DFT results

compound	space group	case	functional	remark	result	expt.
In3Al2P3As2	Imm2	-	PBEsol	-	atomic volume 24.3 Å³ per atom	-
CaNi2Sn2O7	I4/mmm	-	r2SCAN	not the ground state; without LO-TO splitting	maximum zone-center phonon frequency (no LO-TO splitting) 855 cm⁻¹	-
Ga3AlP2Bi2	R3m	-	r2SCAN	-	ΔE_f -0.14 eV/atom	-
T′-lanthanum cuprate	-	-2.25% isotropic strain within the (100) plane	HSE06	without LO-TO splitting	maximum zone-center phonon frequency (no LO-TO splitting) 516 cm⁻¹	unstrained La2CuO4 (Cmce): highest zone-centre phonon = 684 cm⁻¹ (10 K, infrared reflectance with Kramers-Kronig analysis)
RaAuSF	P4/nmm	-	r2SCAN	-	atomic volume 22.2 Å³ per atom	-
TaNbMo3	R3m	-	HSE06	without LO-TO splitting	maximum zone-center phonon frequency (no LO-TO splitting) 253 cm⁻¹	-
HfSn2S3Se3	P3m1	-	rVV10	without LO-TO splitting	maximum zone-center phonon frequency (no LO-TO splitting) 308 cm⁻¹	-
CdN6	C2	-	LAK	doubtful: it includes the strain energy of another functional's geometry	ΔE_f 0.36 eV/atom	CdN6 (Pbca): formation enthalpy = 107.8 kcal/mol, or 0.6678 eV/atom (298 K)
AgCuAl2	I-4m2	-	PBEsol	-	density of states within about 0.2 eV of the Fermi energy 0.353 states/eV per atom; average electron speed at the Fermi level 9.570 10⁵ m/s; polarization-averaged intraband plasma energy 8.052 eV; in-plane Drude plasma frequency 8.350 eV; unscreened plasma frequency along c 7.419 eV; product of resistivity and electron mean free path, averaged over directions 7.992 10⁻¹⁶ Ω m²	-
MgIn2Cl4	C2/m	-	HSE06	-	calculated band-gap energy 2.97 eV	-
TiSi2C3	P3m1	-2% uniaxial strain along [0001]	GW (G0W0@r2SCAN)	-	calculated band-gap energy 1.86 eV	-
ScGaAlN3	I4mm	uniaxial [001] strain of -0.8%	HSE06	-	calculated band-gap energy 1.96 eV	-
Li2AuGa	F-43m	-	LDA	-	density of states within about 0.2 eV of the Fermi energy 0.299 states/eV per atom; average electron speed at the Fermi level 10.24 10⁵ m/s	-
TaCrN	P4/nmm	on the lattice of ZrCrN	HSE06	-	lowest zone-center optical phonon frequency (negative if imaginary) 98.98 cm⁻¹	-
SrMg2SbBi	P3m1	-	LDA	-	ΔE_f -0.73 eV/atom	-
Zr2S	P63/mmc	uniaxial [0001] strain of -1.5%	r2SCAN	-	lowest zone-center optical phonon frequency (negative if imaginary) 87.30 cm⁻¹	-
CsClF6	R-3	-	PET-MAD-S 1.6 (machine-learned potential)	-	lowest zone-center optical phonon frequency (negative if imaginary) 72.38 cm⁻¹	-
CdIn2GeSb4	I-42m	-	HSE06	-	calculated band-gap energy 0.21 eV	-
NaKAuAs	Ama2	-	PBEsol	-	ΔE_f -0.44 eV/atom	-
HfV3CN3	Amm2	on the lattice of HfNb3CN3	HISS	-	calculated band-gap energy 0.00 eV	-
FeMn3B2	Fmm2	-	HSE06	without LO-TO splitting	maximum zone-center phonon frequency (no LO-TO splitting) 649 cm⁻¹	-
CdPb3Se3Te	R3m	-	SevenNet-l3i5 (machine-learned potential)	-	atomic volume 35.1 Å³ per atom	-
ruthenium metal	-	uniaxial [0001] strain of +3%	N12	-	calculated band-gap energy 0.00 eV	unstrained Ru (hexagonal, P63/mmc): band gap = 0 eV (a metal, no gap)
hydrogen bromide phase III	-	at 1.5 GPa	r2SCAN+D3(BJ)	-	calculated band-gap energy 4.78 eV	-